Simulation summary

O5 Ta2 (space group I4/mmm) (at 5 GPa) was studied in DFT-PBE, where its volume equals 18.2 Å³ per atom. Experimentally, O5 Ta2 (Pmmm) at ambient pressure has a volume of 12.73 Å³/atom (diffraction). ordered ZnSe0.5Te0.5 (space group P3m1) (under uniaxial strain of -3.6% in the [0001] direction, other dimensions fixed) was studied in DFT-PBE, where its calculated band gap equals 0.61 eV. In the lab, unstrained ZnSe0.5Te0.5 (alloy, F-43m) shows a band gap of 2.3 eV. alpha-cristobalite SiO2 (space group P4_12_12) was studied in PBE0@PBE, where its calculated smallest direct gap equals 8.089 eV. Experimentally, SiO2 (P42/mnm) has an optical gap of 8.75 eV (single crystal, 290 K, optical absorption threshold). Mn1 O9 Pb3 V2 (space group Cmcm) was studied in PBE+U, where its lattice constant a equals 5.786 Å, its lattice constant b equals 10.03 Å and its lattice constant c equals 14.31 Å. Within DFT-PBE, EuRu2Ge2 (space group I4/mmm) is found to have a net magnetic moment of 1.37 μB per atom. Within DFT-PBE, ordered Sn0.125Si0.375Ge0.5 (space group Cm) (ordering with Cm symmetry, 33% of pairs unlike) is found to have a lattice constant a of 26.67 Å, a lattice constant b of 4.066 Å, a lattice constant c of 7.059 Å, a density of 4.299 g/cm³, a mean distance to the nearest neighbour of 2.449 Å and a β of the conventional cell of 95.08 °. Within MACE-MPA-0 (machine-learned potential), Ge2 Sc2 Se1 Te4 (space group Cm) is found to have a formation energy of -0.73 eV per atom. Bi8 S9 (space group R-3m) was studied in rVV10, where its formation energy equals -0.43 eV per atom. Within MACE-MPA-0 (machine-learned potential), brookite TiO2 (space group Pbca) (+2.4% biaxial strain in the (001) plane) is found to have an energy relative to the unstrained cell of 11.72 meV/atom and a mean in-plane stress, positive in tension of 6.936 GPa. ordered InSe0.75S0.25 (space group P3m1) was studied in r2SCAN+D4, where its hole mass (harmonic mean over directions) equals 0.217 m_e. MnFeCo2Ni4 (space group Pmm2) was studied in DFT-PBEsol, where its net magnetic moment equals 1.37 μB per atom. Co2 Ni2 Si5 Zr3 (space group Pmm2) was studied in MACE-MPA-0 (machine-learned potential), where its shear modulus (Hill average) equals 45.19 GPa and its Young's modulus (Hill average) equals 122.9 GPa. ordered PtNiSi0.5Ge1.5 (space group Pm) was studied in DFT-PBEsol, where its formation energy equals -0.50 eV per atom. Within DFT-r2SCAN, Co1 Li1 O4 P1 (space group I-4) is found to have a largest spin moment on one atom of 2.663 μB. Experiment gives Co1 Li1 O4 P1 (olivine, Pnma) an ordered moment of 3.35 μB (for Co). Lu1 O3 Sc1 (space group R3m) ([0001] axis strained uniaxially by +3%) was studied in rev-vdW-DF2, where its calculated smallest direct gap equals 3.282 eV. Within DFT-PBEsol, bct Sn (space group I4/mmm) is found to have a density of states within about 0.4 eV of the Fermi level of 0.544 states/eV per atom and a highest zone-centre vibration of the computed cell of 99.41 cm⁻¹. In1 N3 Y2 (space group P-3m1) ([0001] axis strained uniaxially by -1%) was studied in DFT (LDA), where its mean transverse strain equals 0.229 %. Mn1 O1 Te1 (space group Imm2) ((001) in-plane biaxial strain of +2%) was studied in DFT-PBEsol, where its longest distance from Te to its first shell of neighbours equals 2.695 Å and its strain normal to the (001) plane equals -2.146 %. Within DFT-PBEsol, Ag3 Au1 Sn4 (space group P2/m) (constrained to the AuCu3Sn4 lattice) is found to have a mean distance to the nearest neighbour of 2.638 Å and a mean distance from the Ag site to its 8 nearest neighbours of 2.687 Å. Within PET-OMat-S+D3(BJ) (machine-learned potential), GaAlSb2 (space group R3m) is found to have a volume of 29.0 Å³ per atom. Pb2FeNbO6 (space group P4/mmm) was studied in WC, where its net magnetic moment equals 0.39 μB per atom. ordered Sn0.75Ge0.25O (space group Cm) was studied in rev-vdW-DF2 (remark: doubtful: the cell's symmetry or starting geometry may have kept it from a lower structure), where its hole mass (harmonic mean over directions) equals 1.000 m_e. Ag1 Bi3 Na2 S6 (space group C2/m) ((001) in-plane biaxial strain of +1%, no out-of-plane cell relaxation) was studied in DFT-PBE, where its calculated band gap equals 0.87 eV. cubic Ba2BiTaO6 (space group Fm-3m) was studied in optB88-vdW, where its calculated band gap equals 2.74 eV. In the lab, Ba2BiTaO6 (R-3) shows a band gap of 3.2 eV (film, 40 nm, optical absorption). C1 O3 Tl2 (space group C2/m) ((010) in-plane biaxial strain of +4.5%) was studied in HSE06@PBE, where its calculated smallest direct gap equals 3.572 eV. δ-MoN (space group P63mc) was studied in PET-MAD-S 1.6 (machine-learned potential), where its formation energy equals -0.54 eV per atom. In experiments on MoN (phase not stated), the formation enthalpy is -70 kJ/mol. Within DFT-r2SCAN, LiCu3In2 (space group P63/mmc) (remark: doubtful: it includes the strain energy of another functional's geometry) is found to have an energy relative to the P-3m1 order of -7.742 meV/atom. Within HSE06@PBE, As1 Li2 O6 Ta1 (space group R3) ((0001) in-plane biaxial strain of +2.4%) is found to have a calculated smallest direct gap of 4.610 eV. Hf1 O6 Pb1 Ti2 (space group P4/mmm) was studied in SevenNet-0 (machine-learned potential), where its lowest optical phonon at the zone centre (negative if imaginary) equals -206.2 cm⁻¹. Within PET-MAD-S 1.6 (machine-learned potential), Cl1 In1 Li1 P1 (space group P2/m) (at 3 GPa) is found to have a volume of 19.4 Å³ per atom. Within DFT-PBE, ordered Nb0.25Ta0.75O2 (space group Immm) (remark: doubtful: it includes the strain energy of another functional's geometry) is found to have a formation energy of -2.61 eV per atom. Within MACE-MPA-0 (machine-learned potential), ordered Zn0.5Cd0.5SnO2 (space group Amm2) is found to have a volume of 17.1 Å³ per atom.